First-principles data

According to r2SCAN, HfZr3N (Pmn21) has a computed E$_g$ of 0.00 eV. At the PBEsol ΔSCF, scaled to measurement level, CaLu2O4 (Pnma) shows an estimated energy of the first Ce³⁺ 4f–5d absorption band of 2.82 eV. According to PBEsol, orthorhombic Ni$_4$B$_3$ has a shear elastic modulus of 119 GPa and a Young's modulus E of 312 GPa. At the PBEsol level, Cs3Ga13As10 (R-3) shows a net spin moment of 0.00 μ_B/atom. At the r2SCAN level, AlTmO$_3$ (Pnma) shows a crystallographic density D$_x$ of 8.18 g/cm^3. According to r2SCAN+rVV10, AlIn$_2$AgSb$_2$Te$_2$ (P$\bar{4}$m2) has a shear elastic modulus of 19 GPa and a Young's modulus E of 50 GPa. According to r2SCAN, Co4SiP3 (Pm) has a bulk modulus of 209 GPa. At the r2SCAN+rVV10 level, the (0001) surface plane of Al$_3$ScC$_3$ (P6$_3$/mmc) (remark: may be polar) shows a γ$_{surf}$ of 2.14 J m⁻².